First-principles data

Formula; Space group; Case; experiment; Method; Result
Br3CoRb; I4/mcm; -; -; r²SCAN+rVV10; "D_calc 4.65 g/cm3; energy relative to competing phases 48 meV per atom; atomization energy per atom 3.20 eV/atom"
CrBO3; R-3c; -; -; r²SCAN; computed direct band gap 2.66 eV
Al3PdRe4; P4/mmm; -; -; GGA-PBE; net magnetization 0.0 μ_B/atom
RuSbS; P21/c; -; -; HSE; computed direct band gap 1.72 eV
LaNi4Ga2As2; I4/mmm; -; -; r²SCAN; "shear modulus of elasticity 42 GPa; Young's modulus E 112 GPa"
O11Ti8; C2/m; -; -; r²SCAN+U; E_form -3.0 eV/atom
cesium silver antimony chloride double perovskite; -; -; -; r²SCAN+rVV10; net magnetization 0.0 μ_B/atom
AgCdCsSe2; Cmme; -; -; HSE; computed bandgap energy 2.6 eV
O8PaTh3; Cmmm; -; -; r²SCAN; atomic volume 14 Å^3/atom
FeMn2Sb; Cmcm; -; -; r²SCAN; "D_calc 7.70 g/cm3; atomization energy per atom 3.41 eV/atom; DOS at the Fermi level 0.64 per eV per atom"
BCo3O5; P2/m; -; BCo3O5 (Pbam): volume 9.17 Å³/atom (diffraction); r²SCAN+U; atomic volume 9 Å^3/atom
Be4Ir3LaPt; Imm2; no spin; -; r²SCAN; bulk modulus B_0 132 GPa
Sr2MnIF5; C2/m; element: Mn; -; r²SCAN+U+V; "mean U_LR (r2SCAN) 4.61 eV; average metal–ligand intersite Hubbard V from linear response (r2SCAN) 1.33 eV"
I10MgTl6; P-31c; -; -; HSE; computed direct band gap 1.74 eV
Sc2CoNi3Sn2; Pn-3m; double counting: fixed, kelvin: 600; -; PBEsol+DMFT at 600 K with a fixed double counting, paramagnetic; "DMFT gap in the paramagnetic phase 0.0 eV; mass enhancement m*/m from DFT+DMFT 1.5; Sommerfeld parameter γ per f.u. in dynamical mean-field theory (DMFT) 20.2 mJ/(mol K²); largest PM-state long-lived site magnetic moment along one axis calculated with DMFT 0.5 μB; highest DMFT-calculated instantaneous local moment along the quantization axis 1.41 μB"
B2OScV2; Cmmm; -; -; GGA-PBE; atomic volume 10 Å^3/atom
Tb2Mg7Ru; P4/mmm; -; -; GGA-PBEsol; "D_calc 4.26 g/cm3; DOS at the Fermi level 0.43 per eV per atom"
B2 MnV; -; double counting: fixed, kelvin: 600; -; PBEsol+DMFT at 600 K with a fixed double counting, paramagnetic; "DMFT gap in the paramagnetic phase 0.0 eV; mass enhancement m*/m from DFT+DMFT 1.3; Sommerfeld parameter γ per f.u. in dynamical mean-field theory (DMFT) 2.6 mJ/(mol K²); largest PM-state long-lived site magnetic moment along one axis calculated with DMFT 0.2 μB; highest DMFT-calculated instantaneous local moment along the quantization axis 1.98 μB"
PtRh2U3Zn3; P-62m; element: H; -; r²SCAN; "mean binding energy of hydrogen atoms occupying interstitial voids 0.08 eV/atom; relative volume change on filling with hydrogen 5.6 %; hydrogen atoms accommodated per host formula unit 2; energy above competing phases after full H insertion 92 meV per atom; volume expansion per absorbed hydrogen atom 4.8 Å^3"
CaMn2Ge2; I4/mmm; -; -; r²SCAN; "D_calc 5.19 g/cm3; energy relative to competing phases -75 meV per atom; atomization energy per atom 3.78 eV/atom; DOS at the Fermi level 0.25 per eV per atom"
FK3Mn2P2; I4/mmm; transition: Néel; -; r²SCAN fit to orders, Monte Carlo; Néel temperature from energy mapping 366 K
Cs2KAuF6; P4/mmm; gap: HSE06, wavelength: 589, thickness: 500; -; r²SCAN+rVV10 with independent particles and HSE06's gap; high-frequency dielectric constant ε_∞ in the independent-particle approximation 2.45
CsKSe; Imma; -; -; GGA-PBE; atomic volume 62 Å^3/atom
Te2TlZr; P6_3/mmc; -; -; r²SCAN; E_form -0.8 eV/atom
BiCsO6Th2; Fm-3m; -; -; r²SCANh; atomic volume 19 Å^3/atom
AlNTi3; Pm-3m; -; -; r²SCAN; "shear modulus of elasticity 30 GPa; Young's modulus E 85 GPa"
Al3BTa4W; P-31m; -; -; GGA-PBE; "D_calc 11.92 g/cm3; energy relative to competing phases -7 meV per atom; atomization energy per atom 6.77 eV/atom; DOS at the Fermi level 0.25 per eV per atom"
tavorite lithium iron fluorosulfate; P-1; -; -; r²SCAN+U; atomic volume 11 Å^3/atom
CsF6GaNi; Imma; -; -; r²SCAN+U; net magnetization 0.0 μ_B/atom
NaCuTe; P4/nmm; -; -; r²SCAN; electronic dielectric permittivity ε_el (r2SCAN meta-GGA) 7.49
Cl6Fr2KY; I4/m; -; -; r²SCAN+rVV10; D_calc 3.82 g/cm3
La2ReRuSi2; P-4m2; -; -; r²SCAN; atomic volume 22 Å^3/atom